DFT results

CoNi3Al4 (Im-3m, No. 229) by PBE → electronic DOS in a window of about ±0.4 eV centered on the Fermi energy 0.474 states/eV per atom, near-EF spin polarization -13.95 %, max. atomic spin moment ms 0.781 Bohr magnetons
pyrite-type silicon diphosphide (Pa-3, No. 205) by PBEsol → electronic DOS in a window of about ±0.4 eV centered on the Fermi energy 0.135 states/eV per atom
Sr5Pb3 (I4/mmm, No. 139) by PBEsol (remark: doubtful) → electronic DOS in a window of about ±0.4 eV centered on the Fermi energy 0.625 states/eV per atom
TaTi2B6 (R-3m, No. 166) by LDA → electronic DOS in a window of about ±0.4 eV centered on the Fermi energy 0.214 states/eV per atom
cubic niobium-tin by LDA (remark: doubtful) → electronic DOS in a window of about ±0.4 eV centered on the Fermi energy 1.068 states/eV per atom
TiIn3N4 (Pm-3m, No. 221) by PBEsol → electronic DOS in a window of about ±0.4 eV centered on the Fermi energy 0.313 states/eV per atom, near-EF spin polarization 69.87 %, Hill shear modulus 92.05 GPa, isotropic Young's modulus in the Voigt–Reuss–Hill (VRH) scheme 238.0 GPa, maximum phonon frequency at Γ (simulation cell) 513.6 cm-1, max. atomic spin moment ms 0.771 Bohr magnetons
Ba3Li (Fm-3m, No. 225) by r²SCAN → electronic DOS in a window of about ±0.4 eV centered on the Fermi energy 1.400 states/eV per atom
TaNbAl6 (Cmmm) by WC → electronic DOS in a window of about ±0.4 eV centered on the Fermi energy 0.167 states/eV per atom
RuIr (P4/mmm, No. 123) by r²SCAN → electronic DOS in a window of about ±0.4 eV centered on the Fermi energy 0.897 states/eV per atom, mixing enthalpy (reference states: Ir and Ru, both in space group Fm-3m) -94.21 meV/atom
BaCdO2 (P4/mmm) by PBE+D3 (remark: doubtful) → electronic DOS in a window of about ±0.4 eV centered on the Fermi energy 0.121 states/eV per atom
Ga4Sb3As (P-43m, No. 215) by LDA → electronic DOS in a window of about ±0.4 eV centered on the Fermi energy 0.036 states/eV per atom, mixing energy relative to GaSb and GaAs in the F-43m structure 21.80 meV/atom
La3Zn2Ag (P-3m1, No. 164) by PBEsol → electronic DOS in a window of about ±0.4 eV centered on the Fermi energy 1.001 states/eV per atom, mixing energy relative to LaZn and LaAg in the Pm-3m structure 10.61 meV/atom
osmium diphosphide (Immm, No. 71) by PBEsol → electronic DOS in a window of about ±0.4 eV centered on the Fermi energy 0.457 states/eV per atom, maximum phonon frequency at Γ (simulation cell) 389.2 cm-1, direction-averaged Drude plasma frequency 7.211 eV, directionally averaged resistivity–mean free path product 8.678 10⁻¹⁶ Ω m²
RuC2 (Pmmn, No. 59) by PBEsol → electronic DOS in a window of about ±0.4 eV centered on the Fermi energy 0.512 states/eV per atom, Hill shear modulus 86.86 GPa, isotropic Young's modulus in the Voigt–Reuss–Hill (VRH) scheme 224.8 GPa, maximum phonon frequency at Γ (simulation cell) 1442 cm-1, direction-averaged Drude plasma frequency 4.535 eV, directionally averaged resistivity–mean free path product 9.905 10⁻¹⁶ Ω m²
Li3La (Pm-3m, No. 221) by PBEsol → electronic DOS in a window of about ±0.4 eV centered on the Fermi energy 1.383 states/eV per atom, maximum phonon frequency at Γ (simulation cell) 268.3 cm-1
Mg4Ni3AgSb4 (P-43m, No. 215) by PBEsol (remark: doubtful) → electronic DOS in a window of about ±0.4 eV centered on the Fermi energy 0.360 states/eV per atom
Lu2ZrB6 (R-3m, No. 166) by TPSS → electronic DOS in a window of about ±0.4 eV centered on the Fermi energy 0.244 states/eV per atom
Sc3PbS4 (Pm-3m, No. 221) by vdW-DF-cx → electronic DOS in a window of about ±0.4 eV centered on the Fermi energy 0.526 states/eV per atom
gamma-magnesium silver antimonide by LDA → electronic DOS in a window of about ±0.4 eV centered on the Fermi energy 0.153 states/eV per atom
FeAg (P4/mmm) by AM05 → electronic DOS in a window of about ±0.4 eV centered on the Fermi energy 0.915 states/eV per atom, near-EF spin polarization -68.34 %, max. atomic spin moment ms 2.854 Bohr magnetons
vanadium (Im-3m, No. 229) by LDA → electronic DOS in a window of about ±0.4 eV centered on the Fermi energy 1.562 states/eV per atom
fcc lithium by PBEsol → electronic DOS in a window of about ±0.4 eV centered on the Fermi energy 0.476 states/eV per atom, direction-averaged Drude plasma frequency 6.642 eV, directionally averaged resistivity–mean free path product 9.386 10⁻¹⁶ Ω m², total energy with respect to the body-centered cubic phase 1.18 meV/atom [experimental value: Li (Im-3m): plasma energy 6.4 eV (Drude fit to optical data)]
α-chromium by LAK → electronic DOS in a window of about ±0.4 eV centered on the Fermi energy 0.624 states/eV per atom
alpha-magnesium by PBEsol → electronic DOS in a window of about ±0.4 eV centered on the Fermi energy 0.381 states/eV per atom
LiCu (P4/mmm) by AM05 → electronic DOS in a window of about ±0.4 eV centered on the Fermi energy 0.323 states/eV per atom
rock-salt HfN (Fm-3m) by r²SCAN → electronic DOS in a window of about ±0.4 eV centered on the Fermi energy 0.292 states/eV per atom, direction-averaged Drude plasma frequency 9.344 eV, directionally averaged resistivity–mean free path product 6.582 10⁻¹⁶ Ω m² [experimental value: HfN (Fm-3m): plasma energy 8.01 eV (film, 295 K, Drude-Lorentz fit to published optical spectra)]
Mg3TiB8 (P6/mmm) by PBEsol → electronic DOS in a window of about ±0.4 eV centered on the Fermi energy 0.273 states/eV per atom, Hill shear modulus 150.7 GPa, isotropic Young's modulus in the Voigt–Reuss–Hill (VRH) scheme 351.8 GPa, second-order elastic constant C11 479.8 GPa, second-order elastic constant C12 56.58 GPa, second-order elastic constant C13 61.71 GPa
L12 AgAu3 (Pm-3m, No. 221) by PBEsol → electronic DOS in a window of about ±0.4 eV centered on the Fermi energy 0.271 states/eV per atom, Hill shear modulus 30.33 GPa, isotropic Young's modulus in the Voigt–Reuss–Hill (VRH) scheme 85.61 GPa, maximum phonon frequency at Γ (simulation cell) 160.1 cm-1, mixing enthalpy (reference states: Au and Ag, both in space group Fm-3m) -47.45 meV/atom, Poisson's ratio (Voigt–Reuss–Hill average) 0.411
TaTiAl6 (Cmmm, No. 65) by RPBE → electronic DOS in a window of about ±0.4 eV centered on the Fermi energy 0.315 states/eV per atom, mixing energy relative to TiAl3 and TaAl3 in the I4/mmm structure -7.445 meV/atom
Y3CuAu2 (P-3m1, No. 164) by PBEsol → electronic DOS in a window of about ±0.4 eV centered on the Fermi energy 0.686 states/eV per atom, Hill shear modulus 35.14 GPa, isotropic Young's modulus in the Voigt–Reuss–Hill (VRH) scheme 93.30 GPa, maximum phonon frequency at Γ (simulation cell) 148.6 cm-1, mixing energy relative to YCu and YAu in the Pm-3m structure 0.019 meV/atom, Poisson's ratio (Voigt–Reuss–Hill average) 0.328
osbornite (titanium nitride) by optB88-vdW → electronic DOS in a window of about ±0.4 eV centered on the Fermi energy 0.435 states/eV per atom, direction-averaged Drude plasma frequency 7.564 eV, directionally averaged resistivity–mean free path product 6.068 10⁻¹⁶ Ω m² [experimental value: plasma energy 7 eV]
rock-salt ZrN (Fm-3m) by PBEsol → electronic DOS in a window of about ±0.4 eV centered on the Fermi energy 0.322 states/eV per atom, Hill shear modulus 160.5 GPa, isotropic Young's modulus in the Voigt–Reuss–Hill (VRH) scheme 402.0 GPa, second-order elastic constant C11 593.9 GPa, second-order elastic constant C12 108.5 GPa, second-order elastic constant C44 121.0 GPa [experimental value: shear modulus 157 GPa (cubic rocksalt), Young's modulus 510 GPa (fcc), C11 471 GPa (rock salt), C12 88 GPa (295 K, neutron scattering), C44 138 GPa (rock salt)]